Compound & Symmetry & Case & Functional & Volume per atom [Å3/atom] & experimental value \\
\hline
NbMo$_{2}$N$_{3}$ & P$\bar{3}$m1, No. 164 & - & LDA & 10.0 & - \\
Ca6SnGeO2 & P4/mmm & - & LDA & 20.6 & - \\
Ti$_{8}$Al$_{4}$CN$_{3}$ & P$\bar{3}$m1, No. 164 & biaxial ε$_{∥}$ = -2%, (0001) plane & CHGNet 0.3.0 (machine-learned potential) & 13.1 & - \\
MnNi3 & P4/mmm & - & PET-OMat-S (machine-learned potential) & 11.5 & MnNi3 (Pm-3m): volume 11.60 Å³/atom (diffraction) \\
ZnVFeO$_{4}$ & Cmcm, No. 63 & - & PBE+U & 12.0 & - \\
HfWTi$_{2}$O$_{8}$ & Pm, No. 6 & - & PBEsol & 11.1 & - \\
CsCl-type ZrRu & - & - & PET-OMat-S (machine-learned potential) & 17.5 & volume 17.21 Å³/atom (diffraction) \\
In2AlPAs2 & Imm2 & - & PBE & 26.3 & - \\
Hf$_{2}$ZrSSe$_{5}$ & P3m1, No. 156 & biaxial ε$_{∥}$ = -1.6%, (0001) plane & PBE+D3(BJ) & 23.3 & - \\
WCrGe2Si2 & Amm2 & +2% biaxial strain in the (100) plane & LDA & 13.6 & - \\
aluminum nitride (AlN) & - & biaxial ε$_{∥}$ = -1.5%, (0001) plane & r2SCAN+rVV10 & 10.1 & unstrained AlN (P63mc): volume 10.43 Å³/atom (diffraction) \\
geikielite (magnesium titanate) & - & - & rigid-ion Morse (force field) & 10.6 & volume 10.25 Å³/atom (diffraction) \\